Formula  Space group  System  Functional  Remark  Result  lab value
Pb8S5Se3  Pm  -  r2SCAN  -  calculated widest gap near the Fermi level 0.655 eV; calculated gap between filled and empty levels 0.655 eV  -
Zr2PtS6  P-3m1, No. 164  vanadium replacing platinum, site fraction 1/4  PBE0  doubtful  calculated widest gap near the Fermi level 0.957 eV  -
ordered In0.25Al0.75As0.25Sb0.75  Amm2, No. 38  -  HSE06  -  calculated widest gap near the Fermi level 1.009 eV; calculated gap between filled and empty levels 1.009 eV  -
wurtz-stannite Cu2CdSiS4  -  titanium replacing cadmium (Ti_Cd), site fraction 1/4  DD-r2SCANH  -  calculated widest gap near the Fermi level 2.053 eV; calculated gap between filled and empty levels 2.053 eV; net spin moment of the cell 2 μB; largest spin moment on one atom 1.581 μB  undoped Cu2CdSiS4 (Pmn21): band gap = 2.52 eV (powder, UV/Vis/NIR diffuse reflectance)
ordered Cd0.5Hg0.5C2N2Se2  P1, No. 1  sulfur replacing selenium (S_Se), site fraction 1/8  LDA  -  calculated widest gap near the Fermi level 2.277 eV; calculated gap between filled and empty levels 2.277 eV  -
MgAg2SnSe4  I-42m  -  HSE06  doubtful  calculated widest gap near the Fermi level 1.024 eV  -
Mg3Sn5O8  Pm, No. 6  -  HSE12  -  calculated widest gap near the Fermi level 1.359 eV; calculated gap between filled and empty levels 1.359 eV  -
antifluorite Mg2Ge  Fm-3m, No. 225  silver replacing magnesium (Ag_Mg), site fraction 1/16  MS2  doubtful: the cell isn't fully relaxed  calculated widest gap near the Fermi level 0.347 eV; calculated gap between filled and empty levels 0.000 eV  undoped Mg2Ge (CaF2 type, Fm-3m): band gap = 0.57 eV (indirect, optical)
Li3HTeO4  P21/m  neutral Te vacancy, 36-atom cell  mBEEF  -  calculated widest gap near the Fermi level 1.731 eV; calculated gap between filled and empty levels 1.731 eV  -
ordered AlP0.8Sb0.2  I-4, No. 82  tin replacing phosphorus (Sn_P), site fraction 1/16  HSE06  -  calculated widest gap near the Fermi level 0.780 eV; calculated gap between filled and empty levels 0.614 eV; net spin moment of the cell 1 μB; largest spin moment on one atom 0.159 μB  -
gamma-InSe  R3m, No. 160  aluminum replacing indium (Al_In) (site 2 of 2), site fraction 1/14  HSE06+D3(BJ)  -  calculated widest gap near the Fermi level 1.233 eV; calculated gap between filled and empty levels 1.233 eV  undoped InSe (γ, R3m): band gap = 1.25 eV (single crystal, 298 K, PL peak energy, exfoliated multilayer flake about 20 nm thick, photoluminescence)
Ca2GeO4  Fddd, No. 70  -  evGW0@r2SCAN  -  calculated widest gap near the Fermi level 6.094 eV; calculated gap between filled and empty levels 6.094 eV  -
Zn6S3Se2Te  C222  -  DD-RSH-CAM  -  calculated widest gap near the Fermi level 3.040 eV; calculated gap between filled and empty levels 3.040 eV  -
ZrVO4F  C2/m  neutral Zr-on-V antisite, 28-atom cell  DD-RSH-CAM  doubtful  calculated widest gap near the Fermi level 3.900 eV  -
tetragonal SrTiO3  -  arsenic replacing oxygen (As_O) (6-fold site), site fraction 1/24  r2SCAN  -  calculated widest gap near the Fermi level 0.675 eV; calculated gap between filled and empty levels 0.000 eV  undoped SrTiO3 (perovskite, I4/mcm): band gap = 3.26 eV (single crystal, 3 K, optical absorption)
SrAl2Te4  P4/nbm, No. 125  -  vdW-DF  -  calculated widest gap near the Fermi level 1.676 eV; calculated gap between filled and empty levels 1.676 eV  -
Sn2TiO4  P42/mbc, No. 135  -  DD-RSH-CAM  -  calculated widest gap near the Fermi level 2.080 eV; calculated gap between filled and empty levels 2.080 eV  optical gap = 1.5 eV (roughly, the onset of the photovoltage, at an unstated temperature, by surface photovoltage spectroscopy, on a powder)
orthorhombic-II HfO2  -  arsenic replacing oxygen (As_O) (3-fold site), site fraction 1/16  DD-PBE0  -  calculated widest gap near the Fermi level 1.760 eV; calculated gap between filled and empty levels 1.760 eV; net spin moment of the cell 1 μB; largest spin moment on one atom 0.390 μB  HfO2 (phase not stated): band gap = 5.6 eV (approximate, gate dielectric)
double perovskite Sr2GdNbO6  -  -  r2SCAN  -  calculated widest gap near the Fermi level 3.567 eV; calculated gap between filled and empty levels 3.567 eV  -
Ca3Sb2S4Te2  C2/m, No. 12  -  HSE06+D3(BJ)  -  calculated widest gap near the Fermi level 1.564 eV; calculated gap between filled and empty levels 1.564 eV  -
Ga6AlSb7  P1, No. 1  neutral gallium-on-antimony antisite defect (Ga_Sb) (site 2 of 7), 28-atom simulation cell  r2SCAN  -  calculated widest gap near the Fermi level 0.423 eV; calculated gap between filled and empty levels 0.000 eV  -
Mg3Cd2HgTe6  Cm, No. 8  neutral cadmium vacancy (V_Cd) (site 1 of 2), 36-atom simulation cell  TASK  -  calculated widest gap near the Fermi level 1.944 eV; calculated gap between filled and empty levels 0.000 eV  -
ordered Ga0.4Al0.6P0.5Sb0.5  P1, No. 1  -  HSE06  -  calculated widest gap near the Fermi level 0.667 eV; calculated gap between filled and empty levels 0.667 eV  -
Cr2Ag2SbS6  C2/m, No. 12  manganese replacing chromium (Mn_Cr), site fraction 1/6  HSE06  -  calculated widest gap near the Fermi level 0.344 eV; calculated gap between filled and empty levels 0.344 eV; net spin moment of the cell 16 μB; largest spin moment on one atom 3.904 μB  -